Calculated properties

crystal & space group & system & functional & remark & result & measured \\
\hline
tetragonal GaTiZr2 & P4/mmm, no. 123 & in the Zr2TiSn lattice & HSE12s & doubtful & avg. Fermi velocity vF 3.019 10⁵ m/s & - \\
cubic Be4SO7 & F-43m, no. 216 & - & DFT (r2SCAN) & doubtful: two programs disagree under PBEsol & ΔEf -2.14 eV atom⁻¹ & - \\
monoclinic Cu2Te2S & C2/m, no. 12 & - & DFT (PBEsol) & - & ΔEf -0.03 eV atom⁻¹ & - \\
huanzalaite (WMgO4) & - & - & SCAN+rVV10 & - & calculated bandgap 3.73 eV & band gap 4.06 eV (wolframite, monoclinic) \\
orthorhombic LiAgK2TeSe & I2_12_12_1, no. 24 & - & DFT (r2SCAN) & - & mass density 3.944 g/cc; mean distance to the closest neighbouring atom 2.980 Å; lattice constant a 6.612 Å; cell parameter along the b axis 6.649 Å; lattice constant c 15.31 Å; mean bond length between the Ag site and its 4 nearest neighbours 2.819 Å & - \\
hexagonal MgPbSSe & P6_3mc, no. 186 & at 1 GPa & SCAN+rVV10 & - & calculated bandgap 1.52 eV & - \\
orthorhombic Bi2O2S & Pnnm, no. 58 & - & DFT-LDA & doubtful; without LO-TO splitting & ω_max(Γ) 538 cm⁻¹ & - \\
AgCuZnSiSe4 & I-4 & +0.5% biaxial strain in the (100) plane & DFT (PBEsol) & - & wavenumber of the lowest-lying optical phonon at the Brillouin zone centre (negative if imaginary) 44.94 cm⁻¹ & - \\
monoclinic Al4GaBAs6 & Cm, no. 8 & - & LC-ωPBE & - & calculated bandgap 5.79 eV & - \\
trigonal GeSn5C2 & P3m1, no. 156 & - & hybrid DFT (HSE06) & - & wavenumber of the lowest-lying optical phonon at the Brillouin zone centre (negative if imaginary) -72.68 cm⁻¹ & - \\
NaCuHgSiSSe3 & P1 & - & PBEsol0 & - & cell volume per atom 23.4 Å³/atom & - \\
trigonal In2Cu3Ni & P-3m1, no. 164 & - & BLYP & - & ΔEf 0.08 eV atom⁻¹ & - \\
CsNaLiLaI6 & R3 & - & TASK & doubtful & hole conductivity effective mass (directional harmonic mean) 1.744 m_e & - \\
BiSb3S4TeSe & Cm & - & r²SCAN+D3(BJ) & - & ΔEf -0.33 eV atom⁻¹ & - \\
cubic Al3BN4 & P-43m, no. 215 & at 1.5 GPa & DFT (PBEsol) & - & calculated bandgap 3.25 eV & - \\
monoclinic AlSc2GaN4 & Cm, no. 8 & - & DFT (r2SCAN) & - & effective mass of electrons 0.43 m_e & - \\